With DFT-PBEsol, we obtain for YRh4Ge2 in P42/mnm a D(E) averaged from about 0.4 eV below to about 0.4 eV above E$_F$ of 0.678 states/eV per atom.

Calculations on the Sc$_3$Te$_2$Se$_2$ (110) surface in #12 (7.4 Å film) with DFT-r2SCAN yield a ⟨d$_{NN}$⟩ of 2.675 Å, a vertical distance between the film's topmost and bottommost nuclei of 6.483 Å and a minimum atomic pair distance r$_{min}$ of 2.602 Å.

Calculations on Ca$_6$PdBi$_2$ in #189 with DFT-PBEsol yield a B$_0$ of 37 GPa.

Measurements on CeCuGe (P63/mmc) find an ordered moment of 1.11 μB (for Ce, 1.5 K, neutron powder diffraction). Calculations on CeCuGe in #194 with DFT-PBEsol yield a D(E) averaged from about 0.4 eV below to about 0.4 eV above E$_F$ of 2.840 states/eV per atom, a spin polarization ratio near the Fermi energy of 55.97 % and a largest local spin magnetic moment μ$_{spin}$ of 0.681 μB.